Calculated properties

[DFT-PBEsol] TaTi3Zn2Si2 (Fmm2): density of states within about 0.4 eV of the Fermi level = 0.660 states/eV per atom
[r²SCAN+rVV10] Cl3Li2N3NaSc3 (#8), -1.2% biaxial strain in the (010) plane: volume = 14 Å³/atom
[GLLB-SC] Ge3Se3SnTe (#6) (remark: doubtful): mean electron mass = 0.42 m_e
[DFT (r2SCAN)] HfS8Ti2Zr (#12): density = 3.991 g/cm³, mean distance to the nearest neighbour = 2.462 Å, lattice constant a = 12.42 Å, lattice constant b = 7.000 Å, lattice constant c = 7.319 Å, β of the conventional cell = 125.6 °
[DFT-PBE] GeZnTe2 (R-3m): energy of formation = -0.1 eV/atom
[SevenNet-0 (machine-learned potential)] In8P3As5 (Pm), Pm order with 46% unlike pairs: transverse speed of sound in a polycrystal = 1.989 km/s, elastic Debye temperature = 217.6 K
[PBE0] CsCl-type CsH (#221), +0.75% shear strain between [110] and [001]: calculated smallest direct gap = 4.303 eV; vs lab value: CsH (Fm-3m): band gap 4.4 eV (at zero pressure)
[DFT (LDA)] Si7Sn (#115): volume = 21 Å³/atom
[DFT (r2SCAN)] CsHgBr3 (Pm-3m), -3% uniaxial strain along [111]: volume = 35 Å³/atom; vs lab value: unstrained CsHgBr3 (Pm-3m): volume 38.42 Å³/atom (diffraction)
[DFT (LDA)] BiSb (#160), +4.5% uniaxial strain along [0001], other dimensions held: mean distance to the nearest neighbour = 2.982 Å, shortest distance from Bi to its first shell of neighbours = 2.982 Å, longest distance from Bi to its first shell of neighbours = 3.456 Å
[DFT (r2SCAN)] L21 Co2GaMn: calculated band gap = 0.0 eV; vs lab value: band gap 0 eV (L2_1 full Heusler, metallic, no gap)
[DFT-PBEsol] Ni3Sn4 (#12): shortest distance from Ni to its first shell of neighbours = 2.513 Å, longest distance from Ni to its first shell of neighbours = 2.729 Å